Calculated properties

HSE03 predicts that Ruddlesden–Popper Li$_2$SrTa$_2$O$_7$ (I4/mmm) (+2.4% biaxial strain in (001), no Poisson relaxation) has a calculated band gap of 3.31 eV. When unstrained Li2SrTa2O7 (I4/mmm) is measured, the band gap is 3.9 eV (powder, diffuse reflectance).